First-principles data

## Hf1 La2 Mg1 O6 [#14], temperature: 300
r²SCAN results
κ_L along c at 300 K (r2SCAN-BTE): 4.15 W/m-K

## Ge2 Si1 Sn1 [#122], temperature: 300
r²SCAN results
κ_L along c at 300 K (r2SCAN-BTE): 26.45 W/m-K

## KBaYMoO6 [F-43m], temperature: 300
r²SCAN results
κ_L along c at 300 K (r2SCAN-BTE): 3.06 W/m-K

## In2 N4 W1 [#227], temperature: 300, grain: 20
r²SCAN+rVV10 results
κ_L along c at 300 K (r2SCAN-BTE): 22.08 W/m-K

## Al3 As4 Ga1 [#121], temperature: 300
r²SCAN results
κ_L along c at 300 K (r2SCAN-BTE): 46.13 W/m-K

## Ga2 Ge1 N4 Zn1 [#82], temperature: 300, grain: 20
r²SCAN results
κ_L along c at 300 K (r2SCAN-BTE): 85.11 W/m-K

## B3 ZnO, temperature: 300
r²SCAN results
κ_L along c at 300 K (r2SCAN-BTE): 53.00 W/m-K
experimental value: ZnO (P63mc): thermal conductivity 54 W/(m K) (single crystal, along c, 300 K)

## Ba1 Cs1 P1 [#62], temperature: 300
r²SCAN+rVV10 results
κ_L along c at 300 K (r2SCAN-BTE): 1.21 W/m-K

## As2 Sr1 Zn2 [#164], temperature: 300
r²SCAN results
κ_L along c at 300 K (r2SCAN-BTE): 3.28 W/m-K

## Ag1 Al1 Se2 [#33], temperature: 300
r²SCAN+rVV10 results
κ_L along c at 300 K (r2SCAN-BTE): 0.62 W/m-K

## AlSbO4 [Cmmm], temperature: 300, grain: 20
r²SCAN results
κ_L along c at 300 K (r2SCAN-BTE): 58.38 W/m-K

## B6 O12 W1 [#148], temperature: 300
r²SCAN results
κ_L along c at 300 K (r2SCAN-BTE): 3.09 W/m-K

## Cs2ZnAlAs2I [I-4m2], temperature: 300
r²SCAN results
κ_L along c at 300 K (r2SCAN-BTE): 0.67 W/m-K

## Ag2 B4 O7 [#43], temperature: 300
r²SCAN results
κ_L along c at 300 K (r2SCAN-BTE): 0.65 W/m-K

## As4 B2 Be1 Si1 [#82], temperature: 300
r²SCAN results
κ_L along c at 300 K (r2SCAN-BTE): 140.96 W/m-K

## Ge1 O4 Zr1 [#141], temperature: 300
r²SCAN results
κ_L along c at 300 K (r2SCAN-BTE): 15.67 W/m-K
ratio of lattice thermal conductivity to coefficient of linear thermal expansion at 300 K (r2SCAN): 5.28 MW/m

## Bi1 H1 La4 O3 Te1 [#25], temperature: 300
r²SCAN results
κ_L along c at 300 K (r2SCAN-BTE): 1.23 W/m-K

## ZnSi3P2 [I-4m2], temperature: 300, grain: 20
r²SCAN results
κ_L along c at 300 K (r2SCAN-BTE): 28.25 W/m-K

## chernovite (YAsO4), temperature: 300
r²SCAN results
κ_L along c at 300 K (r2SCAN-BTE): 17.91 W/m-K

## wurtsalt ZnZrN2 [P3m1], temperature: 300
r²SCAN results
κ_L along c at 300 K (r2SCAN-BTE): 7.12 W/m-K

## Cu1 Li2 S4 Ta1 [#111], temperature: 300
r²SCAN results
κ_L along c at 300 K (r2SCAN-BTE): 7.80 W/m-K

## MgZnBe2S4 [I-4], temperature: 300, grain: 20
r²SCAN results
κ_L along c at 300 K (r2SCAN-BTE): 15.37 W/m-K

## ErIrBe4 [F-43m], temperature: 300
r²SCAN results
κ_L along c at 300 K (r2SCAN-BTE): 4.63 W/m-K

## Al1 N1 [#216], temperature: 300, grain: 20
r²SCAN+rVV10 results
κ_L along c at 300 K (r2SCAN-BTE): 321.34 W/m-K
experimental value: Al1 N1 (P63mc): thermal conductivity 260 W/(m K) (ceramic, >99.8% purity)

## stannite Cu2HgSiTe4 [I-42m], temperature: 300
r²SCAN+rVV10 results
κ_L along c at 300 K (r2SCAN-BTE): 2.15 W/m-K

## Cu2 Ta1 Te4 Tl1 [#5], temperature: 300
r²SCAN+rVV10 results
κ_L along c at 300 K (r2SCAN-BTE): 0.29 W/m-K

## PbMgSi2O6 [C2/c], temperature: 300
r²SCAN results
κ_L along c at 300 K (r2SCAN-BTE): 5.67 W/m-K

## YAgTe2 [P3m1], temperature: 300
r²SCAN results
κ_L along c at 300 K (r2SCAN-BTE): 0.70 W/m-K

## sphalerite-type CdTe, temperature: 300
r²SCAN+rVV10 results
κ_L along c at 300 K (r2SCAN-BTE): 5.49 W/m-K
experimental value: thermal conductivity 7.5 W/(m K) (300 K)

## As1 Ge1 O6 Sc1 [#149], temperature: 300
r²SCAN results
κ_L along c at 300 K (r2SCAN-BTE): 12.74 W/m-K
increase in κ_L from natural abundance to isotopically pure at 300 K in r2SCAN: 1.3 %

## alpha-Al2O3 [#167], temperature: 300, grain: 20
r²SCAN results
κ_L along c at 300 K (r2SCAN-BTE): 38.73 W/m-K
experimental value: thermal conductivity 0.33 W/(cm K) (corundum, along c, 298 K)

## LuAlTeO6 [P312], temperature: 300
r²SCAN results
κ_L along c at 300 K (r2SCAN-BTE): 11.45 W/m-K